Simulation summary

1. Pb4MgTeSe4 in I4/m: PBEsol hole conductivity effective mass (directional harmonic mean) 0.260 mₑ, G<sub>H</sub> 25.79 GPa, Hill-averaged Young's modulus 65.83 GPa, elastic tensor component C<sub>11</sub> 106.9 GPa, elastic tensor component C<sub>12</sub> 26.13 GPa
2. Ag<sub>4</sub>Au<sub>2</sub>TaNbSe<sub>3</sub>S<sub>5</sub> in No. 6: r2SCAN+SOC ΔH<sub>mix</sub> relative to Ag<sub>4</sub>Au<sub>2</sub>TaNbS<sub>8</sub> (P-4m2) and Ag<sub>4</sub>Au<sub>2</sub>TaNbSe<sub>8</sub> (P-4m2) -4.032 meV per atom
3. CsRbK<sub>2</sub>MgAs<sub>2</sub> in No. 160: MACE-MPA-0 (machine-learned potential) formation energy from the elements -0.36 eV/atom
4. zirconium diselenide (ZrSe<sub>2</sub>) in No. 12: r²SCAN Debye temperature Θ<sub>D</sub> from the average sound velocity 264.2 K
5. HfTiN2 in Pmmn: PBEsol (remark: without LO-TO splitting) highest Γ-point phonon frequency 578 cm⁻¹
6. BaSrAu4Ag2Zn4 in C2/m: r²SCAN (remark: without LO-TO splitting) highest Γ-point phonon frequency 175 cm⁻¹
7. Rb<sub>2</sub>SCl<sub>4</sub>I<sub>2</sub> in No. 139: PBEsol average volume per atom 30.4 Å3/atom
8. NaBeP in P4/nmm: PBEsol formation energy from the elements -0.45 eV/atom
9. anti-CdI2-type Ti2O in P-3m1: r²SCAN elastic tensor component C<sub>13</sub> 119.9 GPa, elastic tensor component C<sub>33</sub> 376.8 GPa, elastic tensor component C<sub>44</sub> 121.7 GPa, VRH Poisson's ratio 0.246, aggregate compressional wave velocity V<sub>P</sub> 8.395 km/s, v<sub>t</sub> (polycrystal) 4.870 km/s
10. BaSr<sub>3</sub>S<sub>4</sub> in No. 123: r²SCAN (remark: without LO-TO splitting) highest Γ-point phonon frequency 256 cm⁻¹
11. In2OTe2 in I41md: r2SCAN+D3(BJ) electron effective mass 0.21 mₑ
12. half-Heusler TaRhSn, +1.5% isotropic strain within the (001) plane: HSE06 computed band gap 1.48 eV
13. Si5C in Imm2, at 4.5 GPa: PBEsol density of states within about 0.2 eV of the Fermi energy 0.094 states/eV per atom, Drude plasma energy ħω_p averaged over directions 1.970 eV, (ρλ)_avg over directions 67.47 10⁻¹⁶ Ω m²
14. silver indium telluride (AgInTe<sub>2</sub>) in No. 121, +0.5% isotropic strain within the (110) plane: evGW0@r2SCAN computed band gap 1.92 eV; vs expt.: unstrained AgInTe2 (I-42d): band gap = 0.95 eV (300 K, thermal gap)
15. TiPdNiAl in No. 216: M06-SX density of states within about 0.2 eV of the Fermi energy 0.471 states/eV per atom
16. SnWS<sub>2</sub>Se<sub>2</sub> in No. 187: RPA@r2SCAN formation energy from the elements -0.43 eV/atom
17. Fr<sub>6</sub>H<sub>2</sub>BrCl<sub>3</sub> in No. 8: PET-MAD-S 1.6+D3(BJ) (machine-learned potential) v<sub>t</sub> (polycrystal) 1.054 km/s, Debye temperature Θ<sub>D</sub> from the average sound velocity 102.9 K
18. As<sub>2</sub>S<sub>2</sub>Te in No. 160: LDA electron effective mass 0.12 mₑ
19. BaMgCu<sub>2</sub>Al<sub>2</sub> in No. 164: HSE06 bulk modulus K 50 GPa
20. ZnAlPS in R3m: r²SCAN (remark: doubtful) electron effective mass 0.37 mₑ
21. Na2YAsO4 in P2/m: r2SCAN+D3(BJ) hole conductivity effective mass (directional harmonic mean) 1.024 mₑ
22. silicon carbide (SiC) in No. 136: r²SCAN average volume per atom 10.7 Å3/atom; vs expt.: SiC (R3m): volume = 10.36 Å³/atom (diffraction)
23. InAlB<sub>2</sub>P<sub>4</sub> in No. 25, P = 2.5 GPa: PET-OMat-S (machine-learned potential) average volume per atom 16.6 Å3/atom
24. Al3PBi2 in P3m1: SevenNet-l3i5 (machine-learned potential) elastic tensor component C<sub>44</sub> 15.39 GPa, VRH Poisson's ratio 0.355, aggregate compressional wave velocity V<sub>P</sub> 3.601 km/s, v<sub>t</sub> (polycrystal) 1.709 km/s, Debye temperature Θ<sub>D</sub> from the average sound velocity 187.7 K